Compound, Symmetry, System, Theory, Theoretical minimum direct band gap [eV], measured
HfSiC2, P3m1, sheared by +2.25% between the [1-100] and [0001] axes, HSE06@PBE, 1.980, -
germanium(II) selenide (GeSe), -, two-dimensional crystal, GGA-PBEsol, 0.869, -
ordered In1.5Ga0.5O3, R3, under uniaxial strain of -2.4% in the [0001] direction, RPBE, 1.479, -
BAlNP, R3m, ε_biax = +1% in the (0001) plane, GW (G0W0 from PBE), 2.722, -
nitratine (nitrate of soda), -, at 4 GPa, HSE06@PBE, 5.547, -
Sn2ZrGeS4Se4, C2, -, PBEsol0, 2.984, -
indium trifluoride (InF3), Pm-3m, cell parameters taken from ScF3, PBE0, 8.177, unstrained InF3 (R-3c): band gap = 8.2 eV
CdMgC2S6, R-3, ε_biax = -0.5% in the (0001) plane, HSE06@PBE, 2.221, -
Cs2MgH2F2, I4/mmm, "+3% strain along [001], no Poisson relaxation", GGA-PBE, 3.775, -
zinc blende barium monosulfide, -, -, HSE, 4.321, "BaS (phase not stated): smallest direct gap = 3.94 eV (2 K, at X)"
Al2B2N3P, P3m1, on the lattice of Ga2B2N3P, WC, 1.101, -
zirconium(IV) selenide (ZrSe2), Pbcn, -, GGA-PBE, 0.287, ZrSe2 (P-3m1): smallest direct gap = 1.61 eV